Cu11NaO16P4 in Cm was studied in r2SCANh, where its magnetic moment equals 0.00 μB per atom.
A neutral Bi vacancy in BiGaO4 in Cmmm (Bi-rich) was studied in r²SCAN, where its formation energy equals 11.16 eV.
Within r²SCAN, ScNiSn in Pnma is found to have a formation energy of -0.64 eV per atom.
BeCu2SiTe4 in I-42m was studied in r²SCAN, where its density equals 5.58 g/cm³, its energy above competing phases equals 34 meV/atom and its cohesive energy equals 3.35 eV/atom.
Within r²SCAN, CoFeNi2 in P4/mmm is found to have a volume of 10.9 Å³ per atom.
Mg2N3Nb in C2/c was studied in r²SCAN (remark: no self-trapped carrier was found), where its hole self-trapping energy equals 0.00 eV.
Within r2SCAN+rVV10, Hg3In2S3Se3 in R3 is found to have a calculated least direct gap of 0.61 eV.
TmYO2(O2) in Cm was studied in derived from HSE06, and from the study of self-trapping (r2SCAN, with the carrier's self-interaction removed), with any spin-orbit correction (remark: 4f levels left out), where its calculated band gap, with any spin-orbit shift, less the depth of the self-trapped hole's level equals 3.78 eV.
Within r²SCAN, the (110) surface of MgTiPt2 in Fm-3m (remark: on (110), C next to Ti, H to Pt and Ti) is found to have a barrier to splitting gaseous CH4 in r2SCAN of 0.505 eV, a barrier to splitting adsorbed CH4 in r2SCAN of 0.69 eV and a transition-state energy for splitting CH4 in r2SCAN of 0.50 eV.
As measured, BeTe (F-43m) has a band gap of 2.7 eV (zincblende). zinc-blende BeTe was studied in G0W0 with spin-orbit coupling, where its calculated band gap equals 2.94 eV.
Sc2HfN in Immm was studied in r2SCAN+rVV10, where its density equals 6.53 g/cm³, its energy above competing phases equals 103 meV/atom, its cohesive energy equals 6.01 eV/atom and its states at Fermi level equals 0.80 per eV per atom.
Within r²SCAN, AgNiSc2 in P4/mmm is found to have a formation energy of -0.36 eV per atom.
O8Sr6Zr in Fm-3m was studied in r2SCAN+rVV10, where its shear modulus equals 60 GPa and its Young's modulus equals 149 GPa.
Within r²SCAN, La4Rh3 (100) in I-43d (remark: perhaps lowered by a distortion) is found to have a surface energy of 0.88 J/m².
Within r²SCAN, CaSi2B2O8 in P-1 is found to have a magnetic moment of 0.00 μB per atom.
BeNa2O4Si in Pca21 was studied in r²SCAN, where its formation energy equals -2.67 eV per atom.